Simulation summary

According to r2SCAN, Cs3H2F (space group No. 71) (at p = 1.5 GPa) (remark: without LO-TO splitting) has a highest optical phonon frequency at Γ of 683 cm-1. At the r2SCAN level, In3GaAl2As6 (space group P-4m2) (on the lattice of In3GaAl2Sb6) shows a theoretical energy gap of 0.00 eV. At the r²SCAN+D3(BJ) level, bulk Janus 3R-MoSSe (biaxial ε∥ = +0.75%, (0001) plane) shows a mean atomic volume of 19.3 Å³/atom. According to PBEsol, YSc2InN4 (space group No. 99) has a C13 of 118.2 GPa, a C33 of 276.4 GPa, a C44 of 126.3 GPa, a Poisson's ratio (Hill) of 0.231, a longitudinal wave speed cL in a polycrystal of 7.624 km s⁻¹ and an aggregate shear-wave velocity VS of 4.509 km s⁻¹. According to r2SCAN, ScNiF6 (space group No. 148) (at p = 3 GPa) has a magnetic moment of 0.38 μB/atom. At the r2SCAN level, BaCdGa (space group No. 194) shows a theoretical energy gap of 0.00 eV. According to PET-MAD-S 1.6+D3(BJ) (machine-learned potential), SiGeS3Se (space group No. 1) has a Γ-point frequency of the computational cell's topmost phonon branch of 549.9 cm-1 and a formation energy referenced to the Cm phases of Si2S3Se and Ge2S3Se of 5.826 meV atom⁻¹. At the PET-MAD-S 1.6 (machine-learned potential) level, SrCd4 (space group No. 139) (with the lattice vectors of SrIn4) (remark: without LO-TO splitting) shows a highest optical phonon frequency at Γ of 123 cm-1. At the optB86b-vdW level, ZrNi2P2 (space group No. 139) (biaxial ε∥ = +1%, (100) plane) shows a mean atomic volume of 13.2 Å³/atom. At the PBEsol level, CuGa2AsS2 (space group No. 119) shows a lowest zone-center optical phonon frequency (negative if imaginary) of 68.90 cm-1. At the PBEsol level, Cs2PoBr5Cl (space group I4mm) shows a mean high-frequency relative permittivity of 3.899, a mean long-wavelength refractive index of 1.975 and a birefringence Δn (ne − no) of -0.054. According to PET-OMat-S (machine-learned potential), Na2HfBr2I4 (space group No. 12) has a formation enthalpy of -1.33 eV/atom. According to r2SCAN, Rb3InH6 (space group Fm-3m) (on the lattice of Rb3RhH6) has a theoretical Eg (direct) of 3.440 eV. According to GAM, PbSnSSe (space group P2/m) has a theoretical energy gap of 0.34 eV. At the r2SCAN level, SrY2O4 (space group Fd-3m) shows a lowest zone-center optical phonon frequency (negative if imaginary) of 104.8 cm-1, a lattice thermal conductivity (κxx + κyy + κzz)/3 at room temperature of 12.90 W m⁻¹ K⁻¹ and a mean phonon thermal conductivity κph at room temperature, excluding phonon-isotope scattering of 12.92 W m⁻¹ K⁻¹. When SrY2O4 (Pnma) is measured, the thermal conductivity is 7.6 W/(m K) (polycrystal, 99% dense, 300 K, laser flash with DSC heat capacity). At the PBEsol+DMFT level, VIr3Al2 (space group No. 123) shows a theoretical energy gap of 0.00 eV. According to HSE06, Ca4ClF7 (space group Pm) has a formation enthalpy of -3.79 eV/atom. At the SOGGA level, Na5PS (space group No. 123) (remark: without LO-TO splitting) shows a highest optical phonon frequency at Γ of 240 cm-1. According to HSE06+D3(BJ), As2S3 (arsenic(III) sulfide) (space group No. 12) (remark: doubtful: it includes the strain energy of another functional's geometry) has a formation enthalpy of -0.16 eV/atom. Experiment gives As2S3 (orpiment, P21/c) a formation enthalpy of -96.2 kJ/mol (298.15 K). At the PET-MAD-S 1.6 (machine-learned potential) level, InGa2AlSb4 (space group No. 160) shows a lowest zone-center optical phonon frequency (negative if imaginary) of 34.32 cm-1. At the PBEsol+D3(BJ) level, BaSrCdSb2 (space group Cm) shows a formation enthalpy of -0.87 eV/atom. At the HSE06 level, InGa5AlAs7 (space group No. 160) shows a formation enthalpy of -0.46 eV/atom. According to HSE06, CaCdHgF6 (space group No. 44) (with the lattice vectors of SrCaHgF6) has a theoretical Eg (direct) of 4.437 eV. According to SCAN+rVV10, RbAlSiO4 (space group No. 82) (remark: doubtful) has a directional harmonic mean hole mass ⟨1/mh*⟩⁻¹ of 1.936 m₀. According to HSE06, Nb2TiSiC4 (space group No. 156) (uniaxial strain ε = +2.4% along [11-20]) has a mean density of states in a window of roughly ±0.2 eV centred on EF of 0.217 states/eV per atom, a strain-induced change in total energy of 3.004 meV atom⁻¹ and a σ (uniaxial, tension positive) of 3.165 GPa. According to PBEsol, AlGa3P3Sb (space group No. 156) (remark: doubtful) has a c-axis κ_lat at room temperature of 9.573 W m⁻¹ K⁻¹. At the PBEsol level, Au2CrO2 (space group No. 164) (+1% (0001) biaxial strain, out-of-plane dimension fixed) (remark: doubtful) shows a mean density of states in a window of roughly ±0.2 eV centred on EF of 0.484 states/eV per atom. According to PBEsol, Ta2Ni4AlGe5 (space group No. 139) has a formation enthalpy of -0.15 eV/atom. According to PET-OMat-S (machine-learned potential), L12 Pt3In (space group Pm-3m) (remark: without LO-TO splitting) has a highest optical phonon frequency at Γ of 175 cm-1. At the r²SCAN+D3(BJ)-ATM level, Ta2Nb2W4BC3 (space group Cm) shows a formation enthalpy of -0.39 eV/atom. At the mBJ level, LaGeN2F (space group Cmcm) shows a theoretical energy gap of 2.54 eV. At the PBEsol level, CsK2Na2H5 (space group No. 12) shows a mean atomic volume of 21.1 Å³/atom.